Calculated properties

| compound | symmetry | case | functional | remark | atomic volume [Å³/atom] | experiment |
|---|---|---|---|---|---|---|
| Ti₄CrWGa₄ | P4/m | - | PET-OMat-S (machine-learned potential) | - | 15.8 | - |
| Au₃GaTe₂Se₂ | Cm | 2:2 superlattice | r2SCAN meta-GGA | - | 27.3 | - |
| FrCsPtH₂ | I4mm | 1:1 superlattice | r2SCAN meta-GGA | - | 27.1 | - |
| HfZrCdC | C2/m | 2:2 superlattice | PET-OMat-S (machine-learned potential) | - | 17.5 | - |
| Ti₂ZnN MAX phase | - | - | SOGGA | - | 12.7 | - |
| Rh₃Fe | P6₃/mmc | - | DFT (PBEsol) | - | 13.1 | - |
| Sc₂TeSe | R3m | - | r2SCAN meta-GGA | - | 22.8 | - |
| Ti₄CdAu | P4/mmm | 1:1 superlattice | HSE06 hybrid DFT | - | 17.7 | - |
| NaCl-type KBr | - | - | DFT (PBEsol) | - | 35.1 | volume 35.69 Å³/atom (diffraction) |
| SrInBi₂ | P4/mmm | - | HSE06 hybrid DFT | - | 31.2 | - |
| ZrTiIr₆ | Fm3̄m | 1:1 superlattice | r2SCAN meta-GGA | - | 14.9 | - |
| ZrHfO₄ | I4₁/a | - | PET-OMAD-S (machine-learned potential) | - | 11.0 | - |
| MnFePtNi₃ | Pmmm | 1:1 superlattice | PET-OMat-S (machine-learned potential) | - | 12.3 | - |
| FeRuPt | I4mm | - | DFT (PBEsol) | not the ground state | 13.0 | - |
| LaFe₂Sn₂ | I4/mmm | - | SevenNet-l3i5 (machine-learned potential) | - | 21.9 | - |
| WRe4Al | F-43m | - | HSE06 hybrid DFT | - | 15.6 | - |